Formula  Space group  Case  Theory  Volume [Å³ per atom]  lab value
Na2SiN2  C2/m  -  r2SCAN meta-GGA  15  -
Cu2GaAlSe4  Aem2  -  r2SCAN meta-GGA  22  -
MgCu7S5Se3  P3m1  biaxial ε_∥ = +0.5%, (0001) plane  SOGGA  18  -
PtZn3  I4/mmm  -  HSE12  14  -
Ca2Sr2SiGe  P-4m2  at 4.5 GPa  DFT-LDA  29  -
ordered CdGa1.5Al0.5In  C2/m  -  HSE06 hybrid DFT  21  -
TaWMo4CuIr  Pmm2  biaxial ε_∥ = +1%, (010) plane  HSE06 hybrid DFT  15  -
NaLiZnO2  P3m1  -1.2% uniaxial strain along [0001]  MACE-MPA-0 (machine-learned potential)  11  -
SnSeHBr  R3m  -  rev-vdW-DF2  20  -
Cu3Au-type PtNi3  -  uniaxially strained by +1.5% along [110]  r2SCAN meta-GGA  12  -
Ta3Ir4Ag  P4/mmm  -  SOGGA  16  -
C6H8N2O3  C2/c  under 1.5 GPa pressure  r2SCAN+D3(BJ)  8  C6H8N2O3 (C2/c) at ambient pressure: volume 9.15 Å³/atom (120 K, diffraction)
W2CoIrSi2  R-3m  -  r2SCAN+rVV10  16  -
SrPbMo2O8  I-4  +0.8% uniaxial strain along [001]  DFT (PBEsol)  15  -
HoAs2O4Cl  P4/mmm  -  SevenNet-0 (machine-learned potential)  15  -
Ti3STe5  P3m1  -  rev-vdW-DF2  25  -